{"formula": "MnP-type NiSi", "sg": "Pnma", "xc": "r2SCAN", "unit-cell edge length a [Å]": 5.131, "length of lattice vector b [Å]": 3.327, "unit cell dimension c [Å]": 5.575, "ρ [g/cm3]": 6.057, "mean distance to the closest neighbouring atom [Å]": 2.264, "minimum nearest-neighbour distance [Å]": 2.264, "observed": "a = 5.18, b = 3.34, c = 5.62 Å (diffraction, on the paper's own axes), density 5.86 g/cm³ (B31 (MnP type))"}
{"formula": "NbRuGe", "sg": "P-6m2", "case": "neutral Ru-on-Nb antisite, 36-atom cell, from the pure elements", "xc": "PBEsol", "remark": "doubtful", "energy of formation [eV]": 1.0}
{"formula": "TiIrCoAl", "sg": "F-43m", "case": "Ru(Ir) defect, 1 in 8", "xc": "PBEsol", "energy of substitution [eV]": 0.4}
{"formula": "bridgmanite (magnesium metasilicate)", "case": "As(O) defect (4-fold site), 1 in 24", "xc": "LDA", "remark": "doubtful: it includes the strain energy of another functional's geometry", "energy of substitution [eV]": 11.6}
{"formula": "MgBe3Ge4P8", "sg": "C2", "xc": "PBEsol", "calculated band gap [eV]": 0.9}
{"formula": "AlICl6", "sg": "P2_1", "case": "Te(I) defect, 1 in 6", "xc": "r2SCAN", "calculated largest eigenvalue gap in the neighborhood of the Fermi level [eV]": 1.271, "calculated E_gap (HOMO-LUMO) [eV]": 1.271}
{"formula": "Cr4GeSe8", "sg": "F-43m", "case": "neutral Se(i) defect, 26-atom cell", "xc": "HSE06", "N(E) within ~0.4 eV of E_F [states/eV per atom]": 0.109, "spin polarisation in the vicinity of the Fermi level [%]": 23.75, "net magnetic moment of the simulation cell (spin only) [μ_B]": 22.22, "largest single-site spin moment (m_max) [μ_B]": 3.121}
{"formula": "Cr4BiSe8", "sg": "R-3m", "xc": "PBEsol", "N(E) within ~0.4 eV of E_F [states/eV per atom]": 0.460, "spin polarisation in the vicinity of the Fermi level [%]": 88.06, "largest single-site spin moment (m_max) [μ_B]": 2.972}